DFT results

Co5Ga4Al in P4/mmm, +0.75% uniaxial strain along [110] / r²SCAN / mean transverse strain: -0.196 %
IrCo2PtAl4 in R-3m, no. 166 / DFT-LDA / net magnetic moment: 0.13 μB per atom
Cs2SiF6 in Fm-3m, no. 225, lattice parameters set to Cs2RuF6 values / GGA-PBEsol / theoretical smallest direct gap: 7.010 eV
CuGeSiP3 in Cc, no. 9 / GGA-PBEsol (remark: doubtful: the gap is so narrow that the bands may be inverted) / mean electron effective mass: 0.28 electron masses
TaAs in Pnma, no. 62 / r²SCAN / volume: 17.8 Å³ per atom
CoPdSi4 in P4/mmm / GGA-PBEsol / lowest optical phonon at the zone centre (negative if imaginary): 145.8 cm⁻¹
ZrPd2Ga in Fm-3m / SOGGA / density of states within about 0.2 eV of the Fermi level: 0.644 states/eV per atom / mean Fermi velocity: 4.045 10⁵ m/s
C12H4F4Cl2Se2 in P-1, -1% uniaxial strain along [010] / GAM / theoretical band gap: 1.63 eV
ScPt2Co in P4/mmm, no. 123 / HSE / net magnetic moment: 0.47 μB per atom
CAsF5N2OS2 in P21/c, no. 14 / DFT-LDA (remark: doubtful: it includes the strain energy of another functional's geometry) / formation energy: -1.30 eV per atom
Co3Ga in Pm-3m, +1% biaxial strain in the (001) plane / SevenNet-l3i5 (machine-learned potential) / volume: 11.6 Å³ per atom
Mg4Se2I3Br in Cm, no. 8 / HSE06+D3(BJ) / formation energy: -1.55 eV per atom
TaWMo3 in Cm, no. 8, ε_biax = -1.2% in the (001) plane / r²SCAN / volume: 16.0 Å³ per atom
Mg3IrO6 in R-3, no. 148, ε_biax = +1% in the (0001) plane / r²SCAN / volume: 10.9 Å³ per atom
CrTi2ZrN4 in R3m, no. 160 / OFR2 (remark: doubtful: it includes the strain energy of another functional's geometry) / formation energy: -1.63 eV per atom
Al5InP2As4 in P3m1, no. 156 / HSE / volume: 22.9 Å³ per atom
bcc Fe in Im-3m, no. 229, under uniaxial strain of -1.6% in the [111] direction / WC / density of states within about 0.2 eV of the Fermi level: 0.941 states/eV per atom / mean Fermi velocity: 4.292 10⁵ m/s / spin polarisation near the Fermi level: 41.45 % / largest spin moment on one atom: 2.089 μB [experiment: unstrained Fe (Im-3m): ordered moment = 2.2 μB (for Fe, neutron scattering)]
Mo3Ru2 in R-3m, no. 166 / GGA-PBEsol / formation energy: 0.23 eV per atom
Ca2Rh3Pt in R-3m, no. 166, under 7.5 GPa pressure / r²SCAN / lattice constant a: 5.228 Å / lattice constant c: 12.97 Å / density: 9.478 g/cm³ / mean distance to the nearest neighbour: 2.769 Å / shortest distance from Pt to its first shell of neighbours: 2.636 Å / longest distance from Pt to its first shell of neighbours: 2.636 Å
chalcopyrite ZnGeAs2 in I-42d, no. 122, under 1 GPa pressure / r²SCAN0 / theoretical smallest direct gap: 1.873 eV [experiment: ZnGeAs2 (I-42d) at ambient pressure: band gap = 1.16 eV (thermal gap, extrapolated to 0 K, conductivity)]
Co2Al2Cu3 in I4mm, no. 107 / PET-OMat-S (machine-learned potential) (remark: without LO-TO splitting) / highest zone-center phonon frequency: 355 cm⁻¹
anorpiment (As2S3) / r²SCAN+D3(BJ) / mean electron effective mass: 0.83 electron masses
Y6Ir3CoNi2Zn3 in Imm2, no. 44, under uniaxial strain of -2.25% in the [001] direction / PET-MAD-S 1.6 (machine-learned potential) / volume: 18.9 Å³ per atom
NbAu2 in P6/mmm / HSE / density of states within about 0.2 eV of the Fermi level: 0.215 states/eV per atom / mean Fermi velocity: 8.591 10⁵ m/s
C2H12Ga2N2 in P21/c, no. 14, under 8 GPa pressure / r²SCAN+D3(BJ) / theoretical band gap: 4.69 eV
CrV2ZnN in P4/mmm, no. 123 / GGA-PBEsol / bulk modulus: 230 GPa
Sc2SiO5 in Pnma / r²SCAN / onset of strong absorption (10 per μm): 5.306 eV / reflectance at 589 nm: 9.323 % / refractive index at 589 nm: 1.879 / extinction coefficient at 589 nm: 0.000 / refractive index at 193 nm: 2.228 / extinction coefficient at 193 nm: 0.776 [experiment: Sc2SiO5 (monoclinic C2/c): refractive index = 1.86 (single crystal, greatest principal value)]
BeAg2SnTe4 in Ama2, no. 40 / HSE / theoretical band gap: 0.51 eV
Sc2PtCu2 in I4/mmm, no. 139, under uniaxial strain of -2.4% in the [110] direction / vdW-DF-C09 / density of states within about 0.2 eV of the Fermi level: 0.395 states/eV per atom
Ba2CuFeO3S in P4/nmm, no. 129, ε_biax = -1.2% in the (100) plane / DFT-LDA / net magnetic moment: 0.56 μB per atom
NaCl-type CsH / HSE06@PBE / theoretical smallest direct gap: 3.164 eV [experiment: band gap = 4.4 eV (at zero pressure)]
TaWMo2Se8 in P-6m2, no. 187 / GFN1-xTB (tight binding) (remark: doubtful: it relaxed to a cell whose proportions differ from the given one's by over 8%) / density of states within about 0.4 eV of the Fermi level: 0.367 states/eV per atom